[r2SCAN+U] CaMn2F6 (I4/mmm): atomic volume = 12.2 Å^3/atom
[r2SCAN+rVV10] MgZn₂Be₂Te₅ (P2₁, monoclinic): atomic volume = 26.6 Å^3/atom
[r²SCAN] Ru₂Cu₄Si (Cmc2₁, orthorhombic): atomic volume = 12.1 Å^3/atom
[r2SCAN+U] IrMoO6 (R-3): atomic volume = 12.7 Å^3/atom
[r²SCAN] InGe₃N₅ (P2₁, monoclinic): calculated density = 5.77 g/cm^3, energy above the convex hull of competing phases = 130 meV atom⁻¹, cohesive energy of the solid = 4.24 eV per atom
[LDA] Hf₂FeRh₂Sn₂ (P4̄m2, tetragonal): maximum local moment m_max = 1.55 μB, μ0M = 0.00 T, magnitude of the spin polarisation of the Fermi-level density of states = 0.00 %, energy gain of the FM state over the most stable alternative spin configuration = -50 meV per magnetic atom
[r2SCAN+U] ZrVO₃ (R3̄, rhombohedral): atomic volume = 11.9 Å^3/atom
[r2SCAN+rVV10] CrMo₄O₁₅ (Cm, monoclinic): calculated density = 4.28 g/cm^3, cohesive energy of the solid = 5.50 eV per atom
[r2SCAN+rVV10] AuSiNS (C2/c, monoclinic): calculated density = 6.68 g/cm^3, energy above the convex hull of competing phases = 97 meV atom⁻¹, cohesive energy of the solid = 4.78 eV per atom
[r2SCAN+rVV10] BiSbS₃ (Pnma, orthorhombic), ISPIN = 1: calculated lowest direct bandgap = 1.44 eV
[r2SCAN+U] copper metaborate CuB₂O₄: calculated lowest direct bandgap = 2.07 eV; vs measured: band gap 4.0 eV (tetragonal, single crystal, optical absorption)
[r²SCAN] LiAg2F6 (P3) (remark: the magnetic order is undecided): maximum local moment m_max = 0.94 μB, μ0M = 0.03 T
[r²SCAN] ZnSiP₂ (P4̄m2, tetragonal): relative mass loss Δm/m0 for the first Zn removal step = 42.1 %
[r2SCAN+U] trirutile-type NiTa₂O₆, along: 0 0 1: ideal tensile strength in the [001] direction = 42.6 GPa, ε at σ_max in tension = 26 %
[r2SCAN+rVV10] CuZnCoFeS4 (P2): atomic volume = 18.2 Å^3/atom
[r2SCAN+rVV10] CuZrSbO₅ (P2₁/c, monoclinic): calculated energy gap = 0.44 eV